First-principles data

formula, symmetry, case, method, E_vac − EF [eV], experiment
nickel monoaluminide (100) surface, C2/m, 5.3 Å thick, r2SCAN meta-GGA, 4.5, "NiAl (CsCl structure (B2), Pm-3m): work function 4.81 eV ((110) face, photoemission low-energy cutoff)"